(010) ScCu3In2O6 surface [C2/m, monoclinic], t_film = 14.8 Å by r²SCAN+rVV10 → electron affinity 3.49 eV
Si2N2O [Cmc21], (110) surface, 18.7 Å film by HSE06@PBE → electron affinity 2.37 eV
SnSSe [Cm], sheet, 2 layers by PBE+D3(BJ) (remark: doubtful) → electron affinity 5.17 eV
Ga6Se5S, sheet by PW91 (remark: doubtful) → electron affinity 3.78 eV
InAs, (110) thin film, roughly 13 angstroms thick by HSE06@PBE → electron affinity 4.29 eV
tolbachite (CuCl2), two-dimensional structure, 3-layer-thick film by PBE+D3(BJ) → electron affinity 6.47 eV
(100) LaSi2NbO8 surface [I-4m2, tetragonal], t_film = 10.4 Å by DFT-PBEsol → electron affinity 4.57 eV
orthorhombic GeS [Pnma], sheet, 1 layer by rev-vdW-DF2 → electron affinity 3.53 eV; vs experiment: GeS (Pnma): electron affinity 4.11 eV (photoemission ionisation energy minus band gap)
(11-20) ordered CaSe0.5Te0.5 surface [R-3m, rhombohedral], t_film = 6.5 Å by DFT (LDA) → electron affinity 2.86 eV
strontianite (SrCO3), (001) facet, t_film = 16.8 Å by DFT-PBEsol (remark: doubtful) → electron affinity 0.72 eV
GaS [R-3m, rhombohedral], two-dimensional structure, 2-layer-thick film by PBEsol+D3(BJ) → electron affinity 4.06 eV
SiSn [Pmma], (001) surface, 6.1 Å film, hydrogen-capped by DFT-PBE → electron affinity 4.02 eV
(11-20) rhombohedral BiAlO3 surface [R3c, rhombohedral], t_film = 8.0 Å by DFT (r2SCAN) → electron affinity 3.35 eV
(11-20) ordered InP0.4As0.2Sb0.4 surface [R3m, rhombohedral], t_film = 6.5 Å by DFT (r2SCAN) → electron affinity 4.41 eV
α-Ga2O3 [R-3c], (10-11) surface, 6.3 Å film by PBE+D3 → electron affinity 5.21 eV; vs experiment: Ga2O3 (β): electron affinity 4 eV (bulk)
PtS2, two-dimensional structure by DFT-PBEsol → electron affinity 4.55 eV
(11-20) YScInN3 surface [P3m1, trigonal], t_film = 5.0 Å by DFT-PBE → electron affinity 3.16 eV
(010) Ta2O5 surface [Cmmm, orthorhombic], t_film = 6.6 Å by SCAN → electron affinity 3.61 eV; vs experiment: Ta2O5 (phase not stated): electron affinity 3.3 eV
(010) ordered Ga0.5Al0.5As0.5Sb0.5 surface [Cm, monoclinic], t_film = 8.4 Å by DFT-PBE → electron affinity 3.92 eV
(10-10) ordered Sn0.5Ge0.5 surface [P63mc, hexagonal], 11.2 Å layer with hydrogen surface passivation by r²SCAN+D3(BJ) → electron affinity 3.78 eV
InGaSe2 [Pm], sheet, 1 layer by PBE+D3(BJ) → electron affinity 4.18 eV
(110) Sc3Y2N5 surface [I4/mmm, tetragonal], t_film = 7.1 Å by DFT-PBE → electron affinity 2.97 eV
(110) tetragonal SiS2 surface, t_film = 7.6 Å by PBE0@PBE → electron affinity 3.70 eV
ordered W0.5Mo0.5O3 [Pm, monoclinic], two-dimensional structure, 2-layer-thick film by DFT (LDA) (remark: doubtful) → electron affinity 8.46 eV
MnSb2F12, Sn_{Sb} center in a sheet, 25% Sn-doped by PBEsol+U (remark: doubtful) → electron affinity 9.03 eV
(100) TiO2-B surface, t_film = 5.9 Å by LAK → electron affinity 4.53 eV; vs experiment: TiO2 (phase not stated): electron affinity 4.1 eV (from conduction band minimum versus vacuum)
(110) Cs2HfCl6 surface [Fm-3m, cubic], t_film = 10.9 Å by HSE06@PBE → electron affinity 2.45 eV
(001) CaF2 surface [Pnma, orthorhombic], t_film = 7.0 Å by PBE0@PBE → electron affinity 0.72 eV
(100) ordered InSe0.5S0.5 surface [Pmn21, orthorhombic], t_film = 4.1 Å by BLYP+D3 → electron affinity 4.10 eV
(001) rock-salt NaF surface [Fm-3m, cubic], t_film = 11.7 Å by PW91 → electron affinity 1.19 eV
(100) Sr2ZrSnO6 surface [I4/m, tetragonal], t_film = 5.8 Å by DFT-PBE → electron affinity 2.42 eV
brucite H2MgO2 [P-3m1], sheet, 1 layer by vdW-DF-cx → electron affinity 1.71 eV